Simulation summary

Calculations on CCPS (C2, no. 5) with r2SCAN+rVV10 yield a ΔHf of -0.49 eV/atom.

With r2SCAN, we obtain for CaRh₆Si₃As (P6̄m2, no. 187) a ΔHf of -0.86 eV/atom.

With r2SCAN, we obtain for Zr₃B₄ (Immm, no. 71) a ΔHf of -0.87 eV/atom.

With HSE06+D3, we obtain for Bi₂Te₂Se (R3̄m, no. 166) a ΔHf of -0.33 eV/atom. Experiment gives it a formation enthalpy of -102 kJ/mol (at 298 K, by electromotive force measurements).